PET-OMat-S+D3(BJ) (machine-learned potential) predicts that MgHgZn2Se2S2 in Cm has a K_0 of 58 GPa.
r2SCAN gives SiO2 in C2/m a V/N of 8.2 Å³/atom. Experiment gives SiO2 (P3221) a volume of 13.03 Å³/atom (diffraction).
GFN1-xTB (tight binding) predicts that Nb6V in R-3 has a wavenumber of the lowest-lying optical phonon at the Brillouin zone centre (negative if imaginary) of 83.54 cm^-1.
DSH gives Mg2CdI6 in C2/m (at 4 GPa) a computed minimum direct band gap of 4.044 eV.
PET-OMAD-S (machine-learned potential) predicts that Ba4SnGe3O12 in P1 (-2% biaxial strain in the (001) plane) has a V/N of 16.8 Å³/atom.
HSE06+D3 gives C3H7NO2 in P-1 (at 1 GPa) (remark: doubtful: two programs disagree under rVV10) a m_e* of 2.39 m_e.
r2SCAN gives U2RhC2 in I4/mmm (remark: doubtful; without LO-TO splitting) a top zone-centre optical mode of 601 cm^-1.
MACE-MPA-0 (machine-learned potential) gives Nb in Pm-3n a V/N of 18.8 Å³/atom. Experiment gives Nb (Im-3m) a volume of 17.98 Å³/atom (diffraction).
PET-MAD-S 1.6 (machine-learned potential) gives ZrSeTe in P3m1 (remark: doubtful: it includes the strain energy of another functional's geometry) a formation energy from the elements of -1.32 eV per atom.
r2SCAN gives Fe2CoCuB4 in Imm2 (-0.8% uniaxial strain along [100]) a magnetization M of 0.28 Bohr magnetons per atom.
WC gives ScSH in P-6m2 a V/N of 12.0 Å³/atom.
PBEsol gives Mn8Co10NiPd in I4/mmm (+2.4% biaxial strain in the (001) plane) a computed band gap E_g of 0.00 eV.
PET-OMat-S (machine-learned potential) gives Ir12Co2Ni in I4/m an elastic tensor component C44 of 213.1 GPa, a Poisson's ratio (Voigt–Reuss–Hill average) of 0.249, a polycrystalline longitudinal sound velocity of 5.172 km s⁻¹, a polycrystalline shear wave velocity of 2.990 km s⁻¹ and a θ_D from elastic constants of 411.7 K.
r2SCAN+rVV10 gives TaCo2Al5 in I4/mmm (at 6 GPa) a density of states within about 0.2 eV of the Fermi energy of 0.144 states/eV per atom.
r2SCAN gives Ag2Ni5 in I4/mmm a volumetric mass density of 9.701 g/cc, a mean distance to the closest neighbouring atom of 2.482 Å, a unit cell dimension a of 2.636 Å, a c of 25.09 Å and an average distance from the Ni site to the atoms in its nearest-neighbour shell of 2.568 Å.
PBEsol predicts that Co3Ni2Si5 in P4/mmm has a magnetization M of 0.09 Bohr magnetons per atom.
PBEsol gives BaPt2BiSb in P21/m a formation energy from the elements of -0.74 eV per atom.
LDA gives KLaAs in Imm2 a density of states within about 0.2 eV of the Fermi energy of 0.619 states/eV per atom.
r2SCAN+D3(BJ) gives C4H7BrINS2 in Cc (-1.5% uniaxial strain along [100]) a m_e* of 5.94 m_e.
RS-DDH gives Li2In2SiS6 in Cc a computed minimum direct band gap of 3.789 eV. In experiments on Li2In2SiS6 (Cc), the band gap is 3.61 eV.
SOGGA11 predicts that V2Fe in P-3m1 has a V/N of 12.9 Å³/atom.
HSEsol predicts that C7H8N4Te in P21 (at 3 GPa) has a computed band gap E_g of 1.77 eV.
rVV10 gives SnReTe4 in C2/m (remark: without LO-TO splitting) a top zone-centre optical mode of 153 cm^-1.
HSE06 predicts that YSc2GaC in P4/mmm has a wavenumber of the lowest-lying optical phonon at the Brillouin zone centre (negative if imaginary) of 91.15 cm^-1.